{"formula": "Cl6 Pb2 Rb1 Tl1", "sg": "#146", "xc": "r²SCAN", "theoretical minimum vertical band gap [eV]": 3.417}
{"formula": "Cs1 K1 Na1 Sb1", "sg": "#164", "xc": "PBEsol", "theoretical minimum vertical band gap [eV]": 0.514}
{"formula": "Hf1 O8 Si1 Ti2", "sg": "#35", "case": "at p = 6 GPa", "xc": "HSE06", "theoretical minimum vertical band gap [eV]": 3.438}
{"formula": "layered perovskite K2SrTa2O7", "xc": "LDA", "theoretical minimum vertical band gap [eV]": 2.403}
{"formula": "Ca1 O8 Zn7", "sg": "#156", "case": "(10-10) plane strained biaxially by +2.25%, remaining dimensions unchanged", "xc": "PBEsol+D3(BJ)", "theoretical minimum vertical band gap [eV]": 1.103}
{"formula": "As1 Ge1 P1 Zn1", "sg": "#160", "case": "at p = 4 GPa", "xc": "HISS", "remark": "doubtful", "theoretical minimum vertical band gap [eV]": 0.328}
{"formula": "Ge1 Li2 Mo1 N4", "sg": "#82", "xc": "optB88-vdW", "theoretical minimum vertical band gap [eV]": 1.722}
{"formula": "In1 Se1", "sg": "#58", "xc": "LDA (VWN)", "theoretical minimum vertical band gap [eV]": 0.986, "lab value": "In1 Se1 (layered): smallest direct gap 1.42 eV (optical)"}
{"formula": "Ga1 Li1 Se2", "sg": "#115", "xc": "PBE0", "theoretical minimum vertical band gap [eV]": 3.035, "lab value": "Ga1 Li1 Se2 (Pna21): band gap 3.13 eV (295 K, optical transmittance)"}
{"formula": "Ag2 La1 Se6 Sr2 Y1", "sg": "#8", "xc": "AM05", "theoretical minimum vertical band gap [eV]": 0.820}
{"formula": "Ba2SrBr6", "sg": "P-62m", "xc": "PBE0", "theoretical minimum vertical band gap [eV]": 5.496}
{"formula": "O5 Se1 Y2", "sg": "#39", "case": "in the Bi2SeO5 lattice", "xc": "PBEsol", "theoretical minimum vertical band gap [eV]": 4.068}
{"formula": "Mo1 S3 Se5 W3", "sg": "#156", "xc": "MS2", "theoretical minimum vertical band gap [eV]": 0.896}
{"formula": "BeCu2Br4", "sg": "I-42m", "xc": "HSE06", "theoretical minimum vertical band gap [eV]": 3.542, "orientationally averaged effective hole mass (harmonic average) [m₀]": 1.110}
{"formula": "S1 Se1 Sn6 Te4", "sg": "#156", "xc": "HLE17", "theoretical minimum vertical band gap [eV]": 0.756}
{"formula": "Mg1 S1 Se1 Te1 Zn2", "sg": "#8", "xc": "HSE06", "theoretical minimum vertical band gap [eV]": 2.084, "modulus of rigidity (Hill average) [GPa]": 23.20, "Hill Young's modulus EH [GPa]": 60.95, "VRH Poisson's ratio": 0.314, "polycrystalline longitudinal elastic wave velocity vl [km s⁻¹]": 4.425, "polycrystalline transverse sound velocity [km s⁻¹]": 2.305}
{"formula": "ordered AlP0.5Sb0.5", "sg": "#156", "case": "uniaxial [11-20] strain of +3%", "xc": "HSE06", "theoretical minimum vertical band gap [eV]": 0.696}
{"formula": "H2HgF4", "sg": "C2/m", "xc": "HSE06+D3", "remark": "doubtful: two programs disagree under rVV10", "theoretical minimum vertical band gap [eV]": 4.790}
{"formula": "Ba1 Pb3 S6 Zn2", "sg": "#12", "xc": "HSE06", "theoretical minimum vertical band gap [eV]": 1.567}
{"formula": "Ag1 Bi1 Br2 S1", "sg": "#63", "xc": "HSE06", "theoretical minimum vertical band gap [eV]": 1.340}
{"formula": "ZrSHCl", "sg": "R3m", "case": "+2.4% uniaxial strain along [1-100], other dimensions held", "xc": "DD-r2SCANH", "theoretical minimum vertical band gap [eV]": 3.367}
{"formula": "Ca1 Lu2 O4", "sg": "#227", "xc": "AM05", "theoretical minimum vertical band gap [eV]": 3.780}
{"formula": "RbSnP", "sg": "R3m", "xc": "GW (G₀W₀@PBE)", "theoretical minimum vertical band gap [eV]": 1.141}
{"formula": "Al1 H1 Na1 Sb1", "sg": "#186", "case": "in the NaAlAsH lattice", "xc": "HSE06", "theoretical minimum vertical band gap [eV]": 3.304}
{"formula": "Cd4 Hg1 S4 Te1", "sg": "#44", "case": "(001) biaxial strain, ε = +2%", "xc": "DD-r2SCANH+SOC", "theoretical minimum vertical band gap [eV]": 1.296}
{"formula": "Ba1 K1 P1", "sg": "#216", "xc": "PBEsol+SOC", "theoretical minimum vertical band gap [eV]": 1.288}
{"formula": "As1 Rh1 Te1", "sg": "#198", "xc": "TM", "theoretical minimum vertical band gap [eV]": 0.929}
{"formula": "As5 B2 Ga3", "sg": "#44", "xc": "HSEsol", "theoretical minimum vertical band gap [eV]": 1.298}
{"formula": "ordered Ge0.5Si0.5O2", "sg": "#65", "xc": "MN12-SX", "theoretical minimum vertical band gap [eV]": 5.212}
{"formula": "Ruddlesden–Popper Sr3Ti2O7", "case": "(001) plane strained biaxially by +1.6%, remaining dimensions unchanged", "xc": "revM06", "theoretical minimum vertical band gap [eV]": 5.675}
{"formula": "H4 K1 Mg1 Rb1", "sg": "#107", "case": "at p = 10 GPa", "xc": "PBE0", "theoretical minimum vertical band gap [eV]": 5.656}
{"formula": "Al2 B2 Ca1 O7", "sg": "#155", "case": "at p = 8 GPa", "xc": "HSE06", "theoretical minimum vertical band gap [eV]": 6.754}